DFT results

With r²SCAN+D3(BJ), we obtain for SrCaBi4O8 [Cm, no. 8] (+1.2% biaxial strain in the (100) plane) a volume of 18 Å³/atom.
With GGA-PBEsol, we obtain for HgBe2ZnS2Se2 [Cmm2, no. 35] a volume of 19 Å³/atom.
With rVV10, we obtain for α-Bi2SeO5 [Aem2, no. 39] (-0.8% uniaxial strain along [001]) a volume of 16 Å³/atom. In experiments on unstrained Bi2SeO5 (Aem2), the volume is 15.91 Å³/atom (293 K, diffraction).
With GGA-PBEsol, we obtain for BaAu5 [F-43m, no. 216] a volume of 21 Å³/atom. Experiment gives BaAu5 (P6/mmm) a volume of 21.23 Å³/atom (diffraction).
Calculations on SrHfNb2O8 [P-3m1] with GGA-PBEsol yield a volume of 17 Å³/atom.
Calculations on NaCuC2 [P4/mmm, no. 123] with HISS+SOC yield a volume of 18 Å³/atom.
With GGA-PBEsol, we obtain for Cu2AlSi2 [P-3m1, no. 164] a volume of 14 Å³/atom.
With HSE, we obtain for KAuS3 [C2/c, no. 15] a volume of 30 Å³/atom.
Calculations on Y3C2 [P-3m1, no. 164] with MS-B86bl yield a volume of 21 Å³/atom.
With PBEsol0, we obtain for LaCuO2 [Pmma, no. 51] a volume of 16 Å³/atom. Experimentally, LaCuO2 (R-3m) has a volume of 18.10 Å³/atom (diffraction).
With r²SCAN+SOC, we obtain for HfZrTi2Ta4Ge4 [Amm2] (at 16 GPa) a volume of 16 Å³/atom.
Calculations on CaNiCN [P4/nmm, no. 129] with r²SCAN yield a volume of 11 Å³/atom.
Calculations on In2GaBAs4 [Pmm2, no. 25] with GGA-PBEsol yield a volume of 23 Å³/atom.
With GGA-PBEsol, we obtain for MgHfCuZn [Imm2] a volume of 16 Å³/atom.
With HSE03, we obtain for Mo2Al [P-3m1, no. 164] a volume of 15 Å³/atom.
With PET-OMAD-S+D3(BJ) (machine-learned potential), we obtain for Ga3AlPAs3 [Amm2, no. 38] (-0.75% biaxial strain in the (001) plane) a volume of 21 Å³/atom.